Calculations on InAsO$_4$ (I4$_1$/a) with HSE06 (remark: without LO-TO splitting) yield a top optical phonon of 834 cm-1.

With HSE06, we obtain for GeSc2Se4 (R3m) a theoretical band gap of 0.48 eV.

Measurements on CrFeCoGa (F-43m) find a saturation moment per atom of 0.5175 μB (cubic quaternary Heusler, LiMgPdSn type, 8 K, magnetisation isotherm). With OFR2, we obtain for quaternary Heusler CrFeCoGa (F$\bar{4}$3m) (remark: doubtful: the cells may be in different spin or electronic states, so their differences needn't come from the stated change) a net moment of 1.73 μB/atom.

With SevenNet-0+D3(BJ) (machine-learned potential), we obtain for BiSbS3 (Pmn21) an energy of formation of -0.44 eV/atom.

With MS-PBEl, we obtain for LaAuGa$_2$ (R$\bar{3}$m) (under biaxial strain of +1.5% in the (0001) plane) a volume of 22.2 Å³/atom.

With PBEsol, we obtain for HfPdCuSi$_2$ (I$\bar{4}$m2) an elastic constant C33 of 281.3 GPa, an elastic constant C44 of 82.59 GPa, a Poisson's ratio (Hill average) of 0.323, a longitudinal speed of sound in a polycrystal of 5.384 km/s, a transverse speed of sound in a polycrystal of 2.751 km/s and an elastic Debye temperature of 375.4 K.

As measured, NdOF (R-3m) has a volume of 14.74 Å³/atom (diffraction). Calculations on NdOF (P4/nmm) with r²SCAN yield a volume of 13.1 Å³/atom.

With Stillinger-Weber (force field), we obtain for HgZn$_2$Te$_3$ (P3m1) (under +1.2% shear between [1$\bar{1}$00] and [11$\bar{2}$0]) a lowest optical phonon at the zone centre (negative if imaginary) of 37.23 cm⁻¹.

With rev-vdW-DF2, we obtain for ScCo4Zn (F-43m) an energy of formation of -0.22 eV/atom.

With vdW-DF-cx, we obtain for ordered Ti$_4$FeZn$_{0.5}$Cd$_{0.5}$ (I4/mmm) (uniaxial strain ε = -0.75% along [001]) a theoretical band gap of 0.00 eV.

With r²SCAN, we obtain for CuZn$_2$AlSe$_4$ (I$\bar{4}$2m) an energy of formation of -0.80 eV/atom.

With MACE-MPA-0 (machine-learned potential), we obtain for Ti$_4$Ru (I4/m) a lowest optical phonon at the zone centre (negative if imaginary) of 103.0 cm⁻¹.

Calculations on VFe$_4$AlGe$_2$ (R$\bar{3}$m) with r²SCAN (remark: without LO-TO splitting) yield a top optical phonon of 361 cm-1.

With HSE06, we obtain for CsKPdCl$_4$ (Pmmm) a volume of 34.5 Å³/atom.

With HSE06, we obtain for AlIn$_3$N$_2$PAs (P1) (uniaxial strain ε = -1% along [001]) a longest distance from In to its first shell of neighbours of 2.212 Å and a mean transverse strain of 0.283 %.

With SG4, we obtain for MgCu$_4$Tl (F$\bar{4}$3m) a volume of 14.4 Å³/atom.

Calculations on KTlS (P3m1) with DD-r2SCANH yield a theoretical smallest direct gap of 2.834 eV.

Calculations on AgCuZnGeTe$_4$ (I$\bar{4}$) (under biaxial strain of -0.75% in the (001) plane) with PBEsol yield a lowest optical phonon at the zone centre (negative if imaginary) of 39.94 cm⁻¹.

Calculations on ordered Cs$_{0.5}$Rb$_{0.5}$NaS (P4mm) with WC yield a volume of 28.5 Å³/atom.

Calculations on Hf$_3$N$_4$ (R$\bar{3}$m) with LAK (remark: doubtful: it includes the strain energy of another functional's geometry) yield an energy of formation of -1.81 eV/atom.

With r2SCAN+SOC, we obtain for Hf2GaC (R-3m) (-1.5% uniaxial strain along [11-20]) a density of states within about 0.2 eV of the Fermi level of 0.260 states/eV per atom and a mean Fermi velocity of 6.642 10⁵ m/s.

When CdS (P63mc) is measured, the band gap is 2.42 eV (hexagonal). With HISS, we obtain for wurtzite CdS (P63mc) a theoretical band gap of 2.70 eV.

Calculations on WVTe$_4$ (R3m) (in the unit cell of WMoTe$_4$) with LDA yield a net moment of 0.15 μB/atom.

With PET-MAD-S 1.6 (machine-learned potential), we obtain for Pd$_4$AuIn (C2/m) (external pressure of 9 GPa) a lowest optical phonon at the zone centre (negative if imaginary) of 104.7 cm⁻¹.

Calculations on PbHg$_2$ZnSe$_4$ (Pm) with BEEF-vdW yield a volume of 31.4 Å³/atom.

With HSE06+D3, we obtain for TiLi2I6 (R-3) (at the lattice parameters of Li2HfI6) a mean distance to the nearest neighbour of 2.798 Å and a mean distance from the Ti site to its 6 nearest neighbours of 2.751 Å.

Calculations on Cs2Sb2OTe3 (P1) with r²SCAN yield a density of 4.566 g/cm³, a mean distance to the nearest neighbour of 2.586 Å, a lattice constant a of 6.926 Å, a lattice constant b of 7.533 Å, a lattice constant c of 7.683 Å and a mean distance from the O site to its first shell of neighbours of 1.986 Å.

Calculations on Cs$_2$KZrOH$_5$ (I4mm) with GW (G₀W₀@HSE06) yield a theoretical smallest direct gap of 5.382 eV.

With PBEsol, we obtain for CsInBr$_3$ (Imm2) an energy of formation of -1.34 eV/atom.

With SCAN+rVV10, we obtain for PdIn$_2$ (Fm$\bar{3}$m) (remark: doubtful) a density of states within about 0.4 eV of the Fermi level of 0.315 states/eV per atom.

Calculations on CaAg$_5$ (F$\bar{4}$3m) with HISS+SOC yield a density of states within about 0.2 eV of the Fermi level of 0.345 states/eV per atom.

Calculations on Y3Sc2InN6 (P3m1) with TASK yield a theoretical smallest direct gap of 1.887 eV.